DFT results

TaSrNO2 [No. 26], -1% uniaxial strain parallel to [010] / HSE06 hybrid DFT / lattice constant a: 3.984 Å / lattice constant b: 5.709 Å / lattice constant c: 5.773 Å / density: 7.957 g/cm³ / mean distance to the nearest neighbour: 2.081 Å / shortest distance from Ta to its first shell of neighbours: 1.887 Å
Mo3NbSe6Te2 [No. 156], under 4 GPa / r2SCAN+D3(BJ) / lattice constant a: 3.347 Å / lattice constant c: 25.32 Å / density: 7.502 g/cm³ / mean distance to the nearest neighbour: 2.561 Å / shortest distance from Nb to its first shell of neighbours: 2.546 Å / longest distance from Nb to its first shell of neighbours: 2.751 Å
Cu4Zn2SiGeS8 [C2] / HSE06 hybrid DFT / lattice constant a: 7.546 Å / lattice constant b: 10.46 Å / lattice constant c: 7.553 Å / density: 4.133 g/cm³ / mean distance to the nearest neighbour: 2.238 Å / β of the conventional cell: 90.00 °
Ni8As2P [C2/m], -1.6% biaxial strain in the (001) plane / r2SCAN meta-GGA / lattice constant a: 12.57 Å / lattice constant b: 3.694 Å / lattice constant c: 5.827 Å / density: 8.748 g/cm³ / mean distance to the nearest neighbour: 2.282 Å / shortest distance from P to its first shell of neighbours: 2.219 Å
ordered Cd0.75Zn0.25S0.25Te0.75 [No. 160] / r2SCAN meta-GGA / lattice constant a: 4.434 Å / lattice constant c: 43.64 Å / density: 5.479 g/cm³ / mean distance to the nearest neighbour: 2.660 Å
gold(III) chloride (AuCl3) [No. 14], under 4 GPa / r2SCAN+D3(BJ) / lattice constant a: 6.011 Å / lattice constant b: 10.42 Å / lattice constant c: 5.888 Å / density: 5.756 g/cm³ / mean distance to the nearest neighbour: 2.278 Å / shortest distance from Au to its first shell of neighbours: 2.258 Å; vs measured: AuCl3 (P21/c): a = 6.57, b = 11.04, c = 6.44 Å (X-ray cell quoted from Acta Cryst. 11, on the paper's own axes); AuCl3 (P21/c) at ambient pressure: density 4.67 g/cm³
MnFeCoNi [Pmmm], at 3 GPa / GGA-PBEsol / lattice constant a: 3.474 Å / lattice constant b: 3.468 Å / lattice constant c: 3.454 Å / density: 9.112 g/cm³ / mean distance to the nearest neighbour: 2.448 Å / mean distance from the Co site to its 12 nearest neighbours: 2.451 Å
MgPb3S2SeTe [I4mm] / r2SCAN meta-GGA / lattice constant a: 6.005 Å / lattice constant c: 25.00 Å / density: 6.755 g/cm³ / mean distance to the nearest neighbour: 2.779 Å